DFT results

With derived from AMSET without the carriers' screening of phonons (r²SCAN's bands fitted to HSE06's, with spin-orbit coupling), and from the phonons' Boltzmann equation (r²SCAN+rVV10), we obtain for O6 Pd1 Sr1 Te1 (P312) a dimensionless figure of merit at 600 K, optimised over electron concentration, with the phonon thermal conductivity scaled from 300 K of 0.0307. With HSE06, we obtain for Co1 La1 N3 (P2$_1$/c) a calculated smallest direct gap of 0.96 eV. As measured, ZnS (P63mc) has a volume of 19.81 Å³/atom (diffraction). With HSEsol, we obtain for wurtzite ZnS (P63mc) an average volume per atom of 19 Å³ per atom. With HSE06, we obtain for La2GeP (Cmcm) a calculated bandgap of 0.0 eV. With r2SCAN, we obtain for hexagonal Al$_4$SiC$_4$ a κ$_L$ along a at room temperature (BTE, r2SCAN) of 32.24 W m-1 K-1, a κ$_{lat}$,b (300 K, BTE, r2SCAN) of 32.24 W m-1 K-1, a c-axis κ$_{lat}$ at room temperature from first-principles Boltzmann transport (r²SCAN) of 19.92 W m-1 K-1, a r2SCAN BTE mean free path Λ$_{50}$ at 50% thermal conductivity accumulation at room temperature of 47.3 nm, a mean κ$_{lat}$ at room temperature with no phonon–isotope scattering (r2SCAN phonon BTE) of 28.35 W m-1 K-1 and a Γ$_{4ph}$/Γ$_{total}$ of heat-carrying phonons at room temperature (r2SCAN, BTE) of 3.7 %. Calculations on chalcopyrite-type zinc germanium phosphide (temperature: 300, mass of: P, mass: 74.9) with Boltzmann equation in r²SCAN, with P's mass set to 74.9 yield an average lattice thermal conductivity at room temperature (BTE, r2SCAN) with the atomic mass of one element changed of 28.39 W m-1 K-1, a r2SCAN Boltzmann-transport lattice thermal conductivity κ$_l$ along the best-conducting direction at room temperature after mass substitution on one element of 28.41 W m-1 K-1, a smallest principal component of the lattice thermal conductivity tensor at room temperature from the Boltzmann transport equation with r²SCAN and a modified mass for one element of 28.35 W m-1 K-1, a κ$_L$,max/κ$_L$,min at room temperature (r²SCAN, BTE, mass of one element modified) of 1.00, an isotopically pure average lattice thermal conductivity at room temperature (r2SCAN, BTE, one element's mass changed) of 29.61 W m-1 K-1 and a mean relative phonon linewidth at room temperature (BTE, r2SCAN, one element's mass changed) of 0.46 %. Calculations on Ag2 Cl6 Sn1 (R$\bar{3}$) with strained cells' stresses (r²SCAN+rVV10) yield a longitudinal modulus M passed to AMSET of 33 GPa. With Boltzmann equation in r²SCAN, we obtain for Be1 S4 Zn3 (R3m) a wave-like tunneling fraction of the lattice thermal conductivity at room temperature from the Boltzmann transport equation with r2SCAN of 1.81 %, a max-to-min anisotropy ratio of the phonon thermal conductivity at room temperature from r²SCAN BTE calculations of 1.14, a lattice thermal conductivity along the least conductive direction at room temperature (r2SCAN) of 16.9 W m-1 K-1, a ⟨Γ/ω⟩ (phonon BTE, r2SCAN, 300 K) of 1.16 % and an isotropic average of the lattice thermal conductivity tensor at room temperature (Boltzmann transport, r2SCAN meta-GGA) of 18.48 W m-1 K-1. Calculations on ordered Sc$_2$Se$_{0.5}$S$_{2.5}$ (C2/m) with TASK yield a calculated E$_g$,dir^TASK − E$_g$,fund^TASK of 0.00 eV. With r2SCAN, we obtain for the Ca1 Ge2 Ni2(001) surface (I4/mmm) (no spin) a γ$_{surf}$ of 1.2 J/m^2. Calculations on Ba1 F8 Sc2 (C2/m) with Boltzmann equation in r²SCAN yield a wave-like tunneling fraction of the lattice thermal conductivity at room temperature from the Boltzmann transport equation with r2SCAN of 20.00 %, a max-to-min anisotropy ratio of the phonon thermal conductivity at room temperature from r²SCAN BTE calculations of 1.40, a lattice thermal conductivity along the least conductive direction at room temperature (BTE, r2SCAN) of 2.68 W m-1 K-1, a ⟨Γ/ω⟩ (phonon BTE, r2SCAN, 300 K) of 4.10 % and a lattice thermal conductivity (κ$_{xx}$ + κ$_{yy}$ + κ$_{zz}$)/3 at room temperature in r2SCAN of 3.16 W m-1 K-1. Calculations on O1 Ti12 Zr6 (R$\bar{3}$m) with isotropic Eliashberg theory in r²SCAN yield a superconducting critical temperature T$_c$ (isotropic Migdal–Eliashberg, r2SCAN, with any spin–orbit coupling correction) of 3.1 K. With r2SCAN, we obtain for Al10 Tc2 Th1 (Cmcm) a net spin moment of 0.0 μB/atom. With rev-vdW-DF2, we obtain for TaAl5 (P4/nmm) a ρ$_{calc}$ of 5.43 g/cm3, a ΔE vs. competing phases of 40 meV/atom and a total density of states (TDOS) at E$_F$ of 0.29 per eV per atom. With r²SCAN+rVV10, we obtain for the (221) surface of Tl3VSe4 (I-43m) (remark: perhaps lowered by a distortion) a γ$_{surf}$ of 0.3 J/m^2. Calculations on chalcopyrite magnesium germanium arsenide (temperature: 900, carriers: electrons, doping: 19) with AMSET, without screening, in r²SCAN with spin-orbit coupling yield a Seebeck coefficient calculated with AMSET at 900 K and an electron concentration of 10¹⁹ cm⁻³ of -506 μV/K. Calculations on the ordered Cd$_{0.8}$Zn$_{0.2}$O(11$\bar{2}$0) surface (R3m) with r2SCAN yield a valence band maximum below the vacuum level of 5.8 eV. As measured, SiO2 (amorphous, vitreous silica) has a thermal conductivity of 1.4 W/(m K) (298 K). Calculations on coesite (silica) with Boltzmann equation in r²SCAN+rVV10 yield a wave-like tunneling fraction of the lattice thermal conductivity at room temperature from the Boltzmann transport equation with r2SCAN of 7.48 %, a max-to-min anisotropy ratio of the phonon thermal conductivity at room temperature from r²SCAN BTE calculations of 1.58, a lattice thermal conductivity along the least conductive direction at room temperature (BTE, r2SCAN) of 6.61 W m-1 K-1, a ⟨Γ/ω⟩ (phonon BTE, r2SCAN, 300 K) of 1.23 % and an isotropically averaged lattice contribution to the thermal conductivity at room temperature (vdW-corrected r2SCAN) of 8.28 W m-1 K-1. With r2SCAN, we obtain for Cu2ZnSiTe2Se2 (C2) a calculated smallest direct gap of 0.72 eV. Calculations on C3 Nb2 Ti1 (C2/m) with r2SCAN yield an average volume per atom of 11 Å³ per atom. With r²SCAN+U, we obtain for Ca2 O8 Sr1 V2 (R$\bar{3}$) a G-modulus of 43 GPa and a Young modulus of 112 GPa. Calculations on Ca11 Fe2 N10 (Cm) with r²SCAN, with HSE06's ε∞ yield a maximum electromechanical coupling coefficient k_t² of 6.5 %, a maximum longitudinal piezoelectric voltage coefficient of 89.0 mV m/N and a maximum thickness-shear electromechanical coupling coefficient k² of 4.4 %. With r2SCAN, we obtain for Y4Cu2Cd3 (P2/m) a net spin moment of 0.0 μB/atom. With r²SCAN+rVV10, we obtain for BiPtTe (P213) a degree of current spin polarization (negative when minority-spin dominated) of 0.00 %, a root-mean-square band velocity at E$_F$ of 5.72 10⁵ m/s, a smallest principal value of the plasma frequency tensor of 3.90 eV, a product of bulk resistivity and electron mean free path of 19.5 10⁻¹⁶ Ω m², a best-axis ρλ product of 19.5 10⁻¹⁶ Ω m² and a resistivity–mean free path product along the least favorable axis of 19.5 10⁻¹⁶ Ω m².